Computed values

We ran GW (G0W0@PBE) on AlGa$_{3}$N$_{4}$ (space group Pm, monoclinic) and found that its computed VBM–CBM gap is 3.67 eV. Experimentally, Al0.25Ga0.75N (alloy) has an optical gap of 4.2 eV (film, nanostructure, 10 K, approximate absorption edge, waveguide layer in GaN quantum dot heterostructure, photoluminescence excitation).
When Hg$_{3}$SeTe$_{2}$ (space group P3m1, trigonal) is calculated with PBE+D3(BJ), the formation energy from the elements is -0.10 eV/atom.
We ran DFT (LDA) on SnHf$_{2}$SiO$_{8}$ (space group I$\bar{4}$m2, tetragonal) and found that its G$_{H}$ is 71.53 GPa, its E$_{Hill}$ is 194.2 GPa, its elastic tensor component C$_{11}$ is 359.6 GPa, its elastic tensor component C$_{12}$ is 128.2 GPa and its elastic tensor component C$_{13}$ is 153.4 GPa.
We ran DFT-PBEsol on HfCuNaSe$_{3}$ (space group Pnma, orthorhombic) and found that its computed smallest direct gap is 0.294 eV. When HfCuNaSe3 (P21/m) is measured, the band gap is 1.3 eV (powder, diffuse reflectance).